DFT results

* tetragonal BiVO<sub>4</sub> (bismuth vanadate) [No. 125], biaxial ε<sub>∥</sub> = -2%, (001) plane: PBEsol lattice constant a 5.474 Å, lattice constant c 4.892 Å, density 7.339 g/cm³, mean distance to the nearest neighbour 1.848 Å, shortest distance from O to its first shell of neighbours 1.733 Å, longest distance from O to its first shell of neighbours 1.733 Å; vs measured: unstrained BiVO4 (pucherite, Pbcn): density = 6.69 g/cm³
* orthorhombic BaTiS<sub>3</sub> (barium titanium sulfide) [No. 38]: PBE formation energy -1.62 eV per atom
* cubic perovskite potassium zinc fluoride, uniaxial [001] strain of -0.8%: r2SCAN static dielectric constant 8.3; vs measured: unstrained KZnF3 (Pm-3m): static permittivity = 8.6 (single crystal, infrared reflectivity at room temperature)
* hexagonal Ge<sub>3</sub>Sb<sub>4</sub> [No. 176]: TPSS (remark: doubtful: it includes the strain energy of another functional's geometry) formation energy 0.25 eV per atom
* cubic ZrC (zirconium carbide) [No. 225], in the NbC lattice: MACE-MPA-0 (machine-learned potential) bulk modulus 396 GPa; vs measured: unstrained ZrC (rock salt, Fm-3m): bulk modulus = 223 GPa (single crystal, from measured single-crystal elastic constants)
* hexagonal SiP<sub>2</sub>O<sub>7</sub> (silicon pyrophosphate) [No. 176], initial space group P63/m: PBE+D3(BJ) formation energy -2.13 eV per atom
* trigonal CSi<sub>11</sub> [No. 156]: rVV10 computed band gap 0.00 eV
* Ga3Al3P4As2 [Pmm2], +2% uniaxial strain along [010], other dimensions held: GFN1-xTB (tight binding) energy relative to the unstrained cell 2.888 meV/atom, uniaxial stress, positive in tension 2.087 GPa
* W2Mo2Ge3Si5 [Pm]: PET-MAD-S 1.6 (machine-learned potential) (remark: without LO-TO splitting) highest zone-center phonon 406 cm⁻¹
* cubic SnNiRhMn [No. 216], under 10 GPa: SevenNet-0 (machine-learned potential) volume 14.1 Å³ per atom
* Cu2SnS3 [Cc], -2.4% biaxial strain in the (001) plane: SevenNet-0 (machine-learned potential) energy relative to the unstrained cell 6.900 meV/atom, mean in-plane stress, positive in tension -2.283 GPa
* tetragonal TaRuBa<sub>2</sub>O<sub>6</sub> [No. 123]: r2SCAN (remark: doubtful: it includes the strain energy of another functional's geometry) formation energy -2.75 eV per atom
* γ-InSe [R3m]: PET-OMAD-S+D3(BJ) (machine-learned potential) volume 27.3 Å³ per atom
* HgZn3S4 [P3m1], +0.75% biaxial strain in the (0001) plane: PBE strain normal to the (0001) plane -0.484 %
* trigonal Mo<sub>2</sub>S<sub>2</sub>SeTe [No. 156], biaxial ε<sub>∥</sub> = +1.2%, (0001) plane: PBE+D3(BJ) energy relative to the unstrained cell 3.765 meV/atom, mean in-plane stress, positive in tension 2.716 GPa
* hexagonal Mo<sub>2</sub>ZrN<sub>3</sub> [No. 182], biaxial ε<sub>∥</sub> = +2.4%, (11-20) plane: PBE density of states within about 0.4 eV of the Fermi level 0.397 states/eV per atom
* tetragonal TiZrHf<sub>2</sub>O<sub>8</sub> [No. 111], biaxial ε<sub>∥</sub> = -2.4%, (001) plane: r2SCAN lattice constant a 4.918 Å, lattice constant c 5.166 Å, density 8.293 g/cm³, mean distance to the nearest neighbour 1.969 Å, shortest distance from Zr to its first shell of neighbours 2.163 Å, longest distance from Zr to its first shell of neighbours 2.203 Å
* tetragonal AgCu<sub>2</sub>Ni [No. 123]: PET-OMat-S (machine-learned potential) bulk modulus 142 GPa
* monoclinic Hf<sub>2</sub>Ti<sub>3</sub>C<sub>2</sub>N<sub>3</sub> [No. 8]: SevenNet-0 (machine-learned potential) shear modulus (Hill average) 131.1 GPa, Young's modulus (Hill average) 336.5 GPa
* CdHgTe2 [R3m]: r2SCAN volume 35.4 Å³ per atom
* monoclinic ordered Ge<sub>0.5</sub>Si<sub>2.5</sub>N<sub>4</sub> [No. 6], uniaxial [010] strain of +3%: PBEsol computed band gap 3.35 eV
* trigonal Ge<sub>2</sub>Ga<sub>2</sub>Se<sub>5</sub> [No. 164]: LDA volume 20.8 Å³ per atom
* orthorhombic AlBN<sub>2</sub> [No. 25], under 1.5 GPa: PBE0 computed band gap 4.74 eV
* monoclinic Co<sub>3</sub>PtGe<sub>2</sub>Si<sub>2</sub> [No. 6], under 6 GPa: rev-vdW-DF2 (remark: doubtful: the average over energy may be far from the value at the Fermi level itself, and can even change the other way) density of states within about 0.2 eV of the Fermi level 0.431 states/eV per atom
* monoclinic HgCd<sub>5</sub>S<sub>6</sub> [No. 8], biaxial ε<sub>∥</sub> = +0.5%, (001) plane: PBEsol energy relative to the unstrained cell 0.286 meV/atom, mean in-plane stress, positive in tension 0.499 GPa
* orthorhombic AuSe<sub>2</sub>NbO<sub>7</sub> [No. 63]: HSE06 computed band gap 1.87 eV
* Ag3Pt [Pm-3m], +2.25% biaxial strain in the (001) plane: MS2 (remark: doubtful) density of states within about 0.2 eV of the Fermi level 0.278 states/eV per atom
* antifluorite magnesium germanide [No. 225]: r2SCAN computed smallest direct gap 1.689 eV; vs measured: smallest direct gap = 1.64 eV
* tetragonal Si<sub>3</sub>C [No. 115]: PBEsol volume 14.6 Å³ per atom
* orthorhombic VNbTi<sub>2</sub>Si<sub>4</sub> [No. 47], +3% (001) biaxial strain, out-of-plane dimension fixed: PBE+SOC density of states within about 0.2 eV of the Fermi level 0.632 states/eV per atom
* monoclinic Zn<sub>3</sub>Mg<sub>5</sub>S<sub>4</sub>Se<sub>4</sub> [No. 8]: PET-MAD-S 1.6 (machine-learned potential) bulk modulus 56 GPa
* trigonal ordered GaP<sub>0.5</sub>As<sub>0.5</sub> [No. 156]: PBEsol lattice constant a 3.909 Å, lattice constant c 6.448 Å, density 4.775 g/cm³, mean distance to the nearest neighbour 2.382 Å, shortest distance from Ga to its first shell of neighbours 2.365 Å, longest distance from Ga to its first shell of neighbours 2.454 Å